Simulation summary

| Formula | Space group | Case | Theory | Remark | Result | lab value |
|---|---|---|---|---|---|---|
| B₂NP | I4̄2d, tetragonal | - | PET-OMAD-S (machine-learned potential) | - | elastic constant C44 233.1 GPa; Poisson's ratio (Hill average) 0.160; Vickers hardness (empirical estimate) 30.89 GPa; longitudinal speed of sound in a polycrystal 12.49 km/s; transverse speed of sound in a polycrystal 7.942 km/s; elastic Debye temperature 1273 K | - |
| Ca₂IrH₅ | I4mm, tetragonal | - | PET-OMAD-S (machine-learned potential) | - | volume 11.3 Å³ per atom | - |
| Nb₂Co | I4/mcm, tetragonal | - | HSE06 | - | formation energy 0.04 eV per atom | - |
| Cd₃Zn₂Sn | P4/mmm, tetragonal | - | r²SCAN | - | volume 20.4 Å³ per atom | - |
| ZrVSi₂O₇ | C2, monoclinic | - | CHGNet 0.3.0 (machine-learned potential) | - | lowest optical phonon at the zone centre (negative if imaginary) 105.4 cm⁻¹ | - |
| Pt₅InP | P4/mmm, tetragonal | - | PBEsol | - | density of states within about 0.2 eV of the Fermi level 0.188 states/eV per atom | - |
| Sr₂Zn₃Al₄Si | P4̄m2, tetragonal | - | LDA (VWN) | - | density of states within about 0.2 eV of the Fermi level 0.304 states/eV per atom | - |
| CGe6Si | P3m1 | - | HSE06 | - | density of states within about 0.2 eV of the Fermi level 0.058 states/eV per atom | - |
| PtNi₃O₆ | R3, rhombohedral | +1% biaxial strain in the (0001) plane | r²SCAN | - | volume 9.8 Å³ per atom | - |
| Ti₆O | P3̄1m, trigonal | - | optB86b-vdW+U | - | volume 16.0 Å³ per atom | volume 15.43 Å³/atom (diffraction) |
| Bi₂GeS | I4̄2d, tetragonal | - | HSE06 | - | density of states within about 0.2 eV of the Fermi level 0.360 states/eV per atom | - |
| Nb₂Zn | I4/mmm, tetragonal | - | r²SCAN | - | phonon-limited resistivity at 300 K 48.6 μΩ cm | - |
| Sc₂Ag₃ | I4/mmm, tetragonal | - | rev-vdW-DF2 | - | density of states within about 0.2 eV of the Fermi level 0.695 states/eV per atom | - |
| HfTa | Fd-3m | - | PBEsol | - | volume 19.2 Å³ per atom | - |
| Be₃Zn₂S₅ | R3m, rhombohedral | - | r²SCAN | - | electron effective mass 0.40 electron masses | - |
| CaTa₂O₆ | C2/m, monoclinic | - | PBEsol+U | - | volume 13.7 Å³ per atom | CaTa2O6 (Pnma): volume 12.41 Å³/atom (diffraction) |
| Sr2CdO2ClBr | I4mm | - | PBEsol | - | hole mass (harmonic mean over directions) 0.602 m_e; shear modulus (Hill average) 24.40 GPa; Young's modulus (Hill average) 64.44 GPa; elastic constant C11 127.7 GPa; elastic constant C12 69.54 GPa | - |
| rock-salt RbH | - | - | r²SCAN | - | Poisson's ratio (Hill average) 0.210; longitudinal speed of sound in a polycrystal 2.994 km/s; transverse speed of sound in a polycrystal 1.813 km/s; elastic Debye temperature 198.8 K | - |
| Ac₄N₂Te₃ | C2/m, monoclinic | - | HSE06 | - | lowest optical phonon at the zone centre (negative if imaginary) 48.26 cm⁻¹ | - |
| CaCuAg | Imma, orthorhombic | - | WC | - | density of states within about 0.2 eV of the Fermi level 0.600 states/eV per atom | - |
| TeBiI | P3m1 | - | r2SCAN+D3(BJ) | without LO-TO splitting | highest zone-center phonon 153 cm⁻¹ | highest zone-centre phonon 150 cm⁻¹ (trigonal layered ambient-pressure phase, single crystal, polarised Raman spectroscopy) |
| Nb2Ta | C2/m | +1% uniaxial strain along [100] | r²SCAN | - | density of states within about 0.2 eV of the Fermi level 1.395 states/eV per atom; mean Fermi velocity 4.785 10⁵ m/s | - |
| ZnCd₂SSe₂ | P3m1, trigonal | - | PBEsol | - | lowest optical phonon at the zone centre (negative if imaginary) -51.12 cm⁻¹ | - |
| pyrite-type SiO2 | Pa-3 | at 6 GPa | HSE06 | - | volume 7.1 Å³ per atom | SiO2 (P3221) at ambient pressure: volume 13.03 Å³/atom (diffraction) |
| TaMo₃N₄ | P3̄m1, trigonal | - | LDA | - | volume 9.9 Å³ per atom | - |
| BaWSe4 | I41/amd | +1% biaxial strain in the (001) plane | PET-OMat-S+D3(BJ) (machine-learned potential) | - | volume 35.9 Å³ per atom | - |
| Sr2CuO3 | Immm | +2% uniaxial strain along [001] | PBEsol | - | lowest optical phonon at the zone centre (negative if imaginary) 115.6 cm⁻¹ | - |
| Sc₃NiZn₂ | P4/mmm, tetragonal | - | PBEsol | without LO-TO splitting | highest zone-center phonon 256 cm⁻¹ | - |
| Mn3GaN | Pm-3m | - | BEEF-vdW | doubtful: the cells may be in different spin or electronic states, so their differences needn't come from the stated change | density of states within about 0.2 eV of the Fermi level 0.778 states/eV per atom | - |
| Bi₄O₇ | P1̄, triclinic | +3% biaxial strain in the (100) plane, other dimensions held | SevenNet-l3i5 (machine-learned potential) | - | energy relative to the unstrained cell 15.20 meV/atom; mean in-plane stress, positive in tension 4.504 GPa | - |
| Ba₂Mn₂Ni₂SbAs₃ | C2, monoclinic | - | PBEsol | - | density 6.731 g/cm³; mean distance to the nearest neighbour 2.595 Å; lattice constant a 5.744 Å; lattice constant b 12.61 Å; lattice constant c 5.780 Å; β of the conventional cell 90.01 ° | - |
| MoSTe | R3m, rhombohedral | -1% biaxial strain in the (0001) plane | PBEsol on HSE06 bands+SOC | doubtful | electron mobility at 300 K (mean over directions) 119.7 cm²/(V s); electron mobility at 300 K (in the strained plane, on average) 117.9 cm²/(V s); electron mobility at 300 K (normal to the strained plane) 123.4 cm²/(V s); hole mobility at 300 K (normal to the strained plane) 54.21 cm²/(V s) | - |